First-principles data

1. γ-pentaniobium trisilicide, (11-20) in-plane biaxial strain of -1%: PBEsol atomic volume 15.7 Å^3/atom [measured: unstrained Nb5Si3 (I4/mcm): volume 15.91 Å³/atom (diffraction)]
2. titanium hafnium oxide (TiHfO$_{4}$) (Cmmm): PBE atomic volume 11.7 Å^3/atom
3. indium gallium arsenide (In$_{2}$GaAs$_{3}$) (Imm2): SevenNet-l3i5 (machine-learned potential) atomic volume 27.6 Å^3/atom
4. GeSi5N8 (I-4), -1% biaxial strain in the (110) plane: PBEsol atomic volume 9.7 Å^3/atom
5. calcium manganese tin oxide (CaMnSnO$_{4}$) (Imma): rigid-ion Morse (force field) atomic volume 13.9 Å^3/atom
6. rosiaite-type lead metaantimonate: SevenNet-l3i5 (machine-learned potential) atomic volume 15.3 Å^3/atom [measured: volume 14.49 Å³/atom (diffraction)]
7. tin cadmium oxide (Sn$_{3}$CdO$_{4}$) (C2/m), (001) in-plane biaxial strain of +2.4%: rev-vdW-DF2 atomic volume 16.9 Å^3/atom
8. CdZnSeTe (R3m): MACE-MPA-0 (machine-learned potential) atomic volume 29.8 Å^3/atom
9. α-titanium: PBEsol atomic volume 16.6 Å^3/atom [measured: volume 17.66 Å³/atom (diffraction)]
10. Janus SnSSe, (0001) in-plane biaxial strain of -1%: PBE+D3(BJ) atomic volume 23.8 Å^3/atom
11. hafnium titanium molybdenum nitride (HfTi$_{2}$MoN$_{4}$) (P3m1), at a pressure of 1.5 GPa: PET-MAD-S 1.6 (machine-learned potential) atomic volume 10.0 Å^3/atom
12. AlSb (F-43m), -1.5% biaxial strain in the (001) plane: SevenNet-0 (machine-learned potential) atomic volume 29.8 Å^3/atom [measured: unstrained AlSb (F-43m): volume 28.86 Å³/atom (diffraction)]
13. zirconium tungsten molybdenum nitride (ZrW$_{2}$MoN$_{4}$) (P2/m), (001) in-plane biaxial strain of -3%: PET-OMAD-S (machine-learned potential) atomic volume 9.9 Å^3/atom
14. Sn$_{2}$Ge$_{3}$Se$_{5}$ (C2/m): MACE-MPA-0 (machine-learned potential) atomic volume 24.6 Å^3/atom
15. zirconium titanium nitride (Zr$_{2}$Ti$_{3}$N$_{5}$) (R-3m), (0001) in-plane biaxial strain of +3%: MACE-MPA-0 (machine-learned potential) atomic volume 11.0 Å^3/atom
16. potassium tantalum niobium oxide (K$_{2}$TaNbO$_{6}$) (P4/mmm): SevenNet-l3i5 (machine-learned potential) atomic volume 13.2 Å^3/atom
17. ZrTe$_{2}$ (zirconium ditelluride) (P-3m1), (0001) in-plane biaxial strain of +2%: PBE+D3(BJ) atomic volume 29.2 Å^3/atom
18. SiO2 (P6222): r²SCAN+D4 atomic volume 13.6 Å^3/atom [measured: volume 13.23 Å³/atom (diffraction)]
19. rutile TiO2 (P42/mnm): SevenNet-l3i5 (machine-learned potential) atomic volume 10.7 Å^3/atom [measured: volume 10.41 Å³/atom (diffraction)]
20. Pb$_{6}$Ge$_{5}$Sn (P3m1): PBEsol atomic volume 26.6 Å^3/atom
21. epsilon-indium monoselenide (P-6m2): PBE+D3(BJ) atomic volume 29.3 Å^3/atom
22. InBAl$_{2}$N$_{4}$ (P-42m): r2SCAN atomic volume 10.2 Å^3/atom
23. cesium-I: revPBE atomic volume 129.2 Å^3/atom [measured: volume 111.66 Å³/atom (78 K, diffraction)]
24. In2AsP (P-4m2): GFN1-xTB (tight binding) atomic volume 27.2 Å^3/atom
25. ZnO (zinc oxide): PBE+D3(BJ) atomic volume 12.1 Å^3/atom [measured: volume 11.90 Å³/atom (293 K, diffraction)]
26. In3AlN3Sb (Pm): PBEsol atomic volume 17.2 Å^3/atom
27. zirconium aluminum carbide (Zr$_{3}$Al$_{3}$C$_{5}$) (P6$_{3}$/mmc), at a pressure of 1.5 GPa: r2SCAN atomic volume 12.1 Å^3/atom
28. hafnium niobium oxide (HfNb$_{3}$O$_{8}$) (Immm), (001) in-plane biaxial strain of -2.4%: MACE-MPA-0 (machine-learned potential) atomic volume 12.0 Å^3/atom
29. InBN2 (Cm), +2% uniaxial strain along [010]: r2SCAN atomic volume 11.5 Å^3/atom
30. mercury indium aluminum telluride (HgInAlTe$_{4}$) (I-4): MACE-MPA-0 (machine-learned potential) atomic volume 35.4 Å^3/atom
31. Ag$_{4}$Pd intermetallic (Ccce): MACE-MPA-0 (machine-learned potential) atomic volume 19.7 Å^3/atom
32. ScZn2Se3F (P-6m2): PBEsol atomic volume 17.1 Å^3/atom